First-principles data

crystal  space group  case  measured  functional  remark  calculated smallest direct gap [eV]
PtSe4Sn  -  2D sheet, -1.2% in-plane uniaxial strain perpendicular to the shortest lattice vector  -  PBE0@PBE  -  2.538
ordered Mg0.25Cd0.5Zn0.25S  P3m1  (0001)-plane biaxial strain: +0.5%  -  DFT (LDA)  -  1.348
ordered Hf0.5Zr0.5O2  P-4m2  +3% strain along [110], no Poisson relaxation  -  HSE06@PBE  -  6.101
B6N5P  Cm  (010)-plane biaxial strain: +1%  -  GFN1-xTB (tight binding)  -  3.746
CuAgAl2Se4  I-4  +2% biaxial strain in the (001) plane  -  PBE0  -  2.804
InGaPAs  R3m  on the lattice of InAlPAs  -  DFT (r2SCAN)  -  0.764
alpha-cristobalite O2Si  P4_12_12  at p = 8 GPa  O2Si (P42/mnm) at ambient pressure: optical gap = 8.75 eV (single crystal, 290 K, optical absorption threshold)  HSE06@PBE  -  7.859
BN  Fmm2  -  BN (hexagonal layered, P63/mmc): smallest direct gap = 6.36 eV (film, 300 K, photocurrent excitation spectroscopy)  HSE03  -  5.648
ordered Ge0.5Si0.5O2  P6_3mc  at p = 20 GPa  -  HSE06@PBE  -  6.942
GeO6Si2  C2  [001] axis strained uniaxially by -2%  -  HSE06@PBE  -  6.685
alpha-Li2O  -  (110)-plane biaxial strain: +1.2%  -  HSE06+D3(BJ)  -  6.933
ordered Hg0.5Zn0.5O  P3m1  -  -  PBE0  doubtful: the run may have ended in a false, metastable or unconverged electronic or spin state  0.495
SSb2Te2  Cm  -  -  HSE06@PBE  -  0.570
ordered Ba0.5Sr0.5ZrO3  P4/mmm  -  -  revPBE  -  3.544
AlGaMgO4  Imma  (001)-plane biaxial strain: -2%  -  DFT-PBE  -  3.968
ordered Sn0.5Si0.5C  R3m  -  -  PBE0@PBE  -  3.751
GeMgN2  R-3m  -  GeMgN2 (Pna21): band gap = 4.28 eV (film, optical transmittance)  HSE06@PBE  -  4.109
ordered Sn0.5Ge0.5O2  Cmmm  [001] axis strained uniaxially by -3%  -  HSEsol  -  2.983
ordered Ge2.5Si0.5N4  F-43m  (001)-plane biaxial strain: -3%  -  DFT-PBEsol  -  1.674
ordered Mg0.4Zn0.6S  R3m  -  -  hybrid DFT (HSE06)  -  3.476
GeSi5  Cm  +2.4% biaxial strain in the (001) plane, other dimensions held  -  PBE0@PBE  -  1.675
Br7In4  R-3m  -  -  MS2  -  2.630
GaMgO4Sc  R3m  -  -  DFT-PBE  -  3.130
CuAu-ordered AlGaN2  P-4m2  -  -  GW (G0W0 from PBE)  -  3.816